First-principles data

| formula | space group | case | method | remark | result | experiment |
|---|---|---|---|---|---|---|
| anatase-type zirconia | - | (110) facet, 8.5 Å thick | DFT (PBEsol) | - | conduction band minimum below the vacuum level 2.74 eV | ZrO2 (phase not stated): electron affinity 2.4 eV |
| hexagonal Ti₂Zr | P6/mmm, No. 191 | (101̄0) facet, 4.0 Å thick | DFT (PBE) | - | theoretical energy band gap 0.00 eV | - |
| rhombohedral BeGeAs₂ | R3m, No. 160 | Ga substitutional on Ge, 1 out of 7 | DFT (PBEsol) | - | near-Fermi-level density of states (DOS, window half-width ≈ 0.4 eV) 0.129 states/eV per atom | - |
| BC8 carbon | - | (001) facet, 6.7 Å slab, dangling bonds saturated with H | r2SCAN meta-GGA | - | slab thickness between the outermost non-H nuclei 5.210 angstrom; shortest distance between non-H atoms 1.444 angstrom | - |
| CuSn4 | Ccce | (110) surface, 11.3 Å film | DFT (PBE) | - | surface formation energy 0.42 J/m2 | - |
| HfTiS2Se2 | Pm | neutral Se-on-S antisite (next to 2 Hf and 1 Ti), 24-atom cell, from the pure elements | MACE-MPA-0 (machine-learned potential) | doubtful: it includes the strain energy of another functional's geometry | formation enthalpy 0.36 eV | - |
| monoclinic ZrHf₂S₆ | C2/m, No. 12 | 2D slab, layer number N = 1 | MACE-MPA-0+D3(BJ) (machine-learned potential) | - | cleavage energy 0.41 J/m2 | - |
| TiNbSi4 | Amm2 | neutral Ti-on-Nb antisite, 30-atom cell, from the pure elements | SevenNet-l3i5 (machine-learned potential) | - | formation enthalpy -0.24 eV | - |
| cubic Cs₂SeBr₆ (cesium hexabromoselenate) | Fm3̄m, No. 225 | Ba substitutional on Cs, 1 out of 8 | PET-MAD-S 1.6 (machine-learned potential) | - | energy of substitution -2.31 eV | - |
| tetragonal Cu₂LaGe₂ | I4/mmm, No. 139 | (100) facet, 6.4 Å thick | DFT (PBE) | - | electron work function 3.91 eV | - |
| B1 hafnium carbide | - | Zr substitutional on Hf, 1 out of 16 | DFT (PBEsol) | doubtful: it includes the strain energy of another functional's geometry | energy of substitution 0.19 eV | - |
| tetragonal Ag₂BaAs₂ | I4/mmm, No. 139 | (100) facet, 4.5 Å thick | DFT (PBEsol) | - | average nearest-neighbour interatomic distance 2.739 angstrom; slab thickness between the outermost nuclei 2.137 angstrom; shortest interatomic distance d_min 2.569 angstrom | - |
| tetragonal AlGa₂N₃ | I4̄m2, No. 119 | - | DFT (PBEsol) | - | cell parameter a 3.155 angstrom; lattice parameter c 13.34 angstrom | - |
| SnS2 | Fd-3m | (001) surface, 5.3 Å film | BLYP+D3(BJ) | - | ionization potential (IP) 5.53 eV | SnS2 (2H polytype, hexagonal layered, P-3m1): ionisation energy 6.44 eV (single crystal, (001) face, 300 K, XPS valence band and secondary electron cut-off) |
| orthorhombic Zn₂NiPd | Pmmm, No. 47 | Fe substitutional on Pd, 1 out of 8 | DFT (PBE) | - | energy of substitution 1.58 eV | - |
| tetragonal ScTh | P4/mmm, No. 123 | - | DFT (PBEsol) | - | arithmetic mean of the Voigt and Reuss shear moduli 30.04 GPa; polycrystalline Young's modulus (Hill) 76.82 GPa; Poisson's ratio from the Hill-averaged bulk and shear moduli 0.279; vL (polycrystal) 3.400 km s⁻¹; polycrystalline transverse sound velocity 1.883 km s⁻¹; Debye characteristic temperature from elastic data 207.8 K | - |
| tetragonal AlBSb₂ | P4̄m2, No. 115 | Si substitutional on B, 1 out of 8 | DFT (PBEsol) | - | theoretical energy of the lowest unoccupied state relative to the highest occupied state 0.000 eV | - |
| rhombohedral BiAlO3 | R3c | neutral H interstitial, 40-atom cell, from the pure elements | r2SCAN+D4 | doubtful: it includes the strain energy of another functional's geometry | formation enthalpy 2.55 eV | - |
| nickeline (nickel arsenide) | P6₃/mmc, No. 194 | (101̄0) facet, 6.3 Å thick | DFT (PBE) | - | theoretical energy band gap 0.00 eV | bulk NiAs (niccolite, P63/mmc): band gap 0 eV (metallic, no gap) |
| hexagonal MoTaS₄ | P6̄m2, No. 187 | - | r2SCAN meta-GGA | - | near-Fermi-level density of states (DOS, window half-width ≈ 0.4 eV) 0.321 states/eV per atom | - |
| VNbO4 | Imm2 | - | DFT (PBE) | - | magnetic moment 0.33 μB per atom | - |
| K2WBr6 | Fm-3m | - | SevenNet-l3i5 (machine-learned potential) | - | volume 33.5 Å^3/atom | - |
| orthorhombic PdHfSi | Pnma, No. 62 | (001) facet, 7.5 Å thick | DFT (PBEsol) | - | surface formation energy 2.59 J/m2 | - |
| trigonal ordered SnS₁.₂₅Se₀.₇₅ | P3m1, No. 156 | Br substitutional on Se (site 3 of 3), 16.7% Br-doped | PBE+D3(BJ) | doubtful | total spin moment per cell 0.232 Bohr magnetons; highest spin magnetic moment among all atomic sites 0.050 Bohr magnetons | - |
| wurtzite SiGe | P63mc | (10-10) surface, 13.5 Å film, hydrogen-capped | HSE06@PBE | - | conduction band minimum below the vacuum level 3.35 eV | - |
| Au2Cu5 | C2/m | - | DFT (PBEsol) | - | volume 13.1 Å^3/atom | - |
| orthorhombic FeTaO₄ (iron(III) tantalate) | Cmcm, No. 63 | - | PET-OMat-S (machine-learned potential) | - | arithmetic mean of the Voigt and Reuss shear moduli 44.02 GPa; polycrystalline Young's modulus (Hill) 112.2 GPa; highest zone-center phonon frequency of the computed cell 895.1 1/cm; Poisson's ratio from the Hill-averaged bulk and shear moduli 0.274; vL (polycrystal) 4.784 km s⁻¹; polycrystalline transverse sound velocity 2.669 km s⁻¹ | - |
| alpha-sodium aluminate | - | (112̄0) facet, 5.7 Å thick | PBEsol+D3(BJ) | doubtful: it includes the strain energy of another functional's geometry | surface formation energy 2.20 J/m2 | - |
| monoclinic Zr₂HfN₃ | C2/m, No. 12 | - | PET-MAD-S 1.6 (machine-learned potential) | - | arithmetic mean of the Voigt and Reuss shear moduli 132.1 GPa; polycrystalline Young's modulus (Hill) 328.2 GPa; Poisson's ratio from the Hill-averaged bulk and shear moduli 0.242; vL (polycrystal) 6.462 km s⁻¹; polycrystalline transverse sound velocity 3.769 km s⁻¹; Debye characteristic temperature from elastic data 543.8 K | - |
| In2Ga2Se3Te | P3m1 | neutral Se vacancy (site 2 of 3), 32-atom cell | optB86b-vdW | - | theoretical energy of the lowest unoccupied state relative to the highest occupied state 0.100 eV | - |
| baddeleyite-type TaNO | - | (010) facet, 5.1 Å thick | DFT (PBE) | - | conduction band minimum below the vacuum level 2.62 eV | - |
| hexagonal V₂PbBaSe₆ | P6̄m2, No. 187 | - | PW91 | - | theoretical energy band gap 0.00 eV | - |